Computed values

germanium (space group P-62m, No. 189); r²SCAN; average volume per atom: 18.9 Å³/atom; vs measured: Ge (Fd-3m): volume = 22.63 Å³/atom (diffraction)
AgBaCdPd (space group R3m, No. 160); MACE-MPA-0 (machine-learned potential); average volume per atom: 27.7 Å³/atom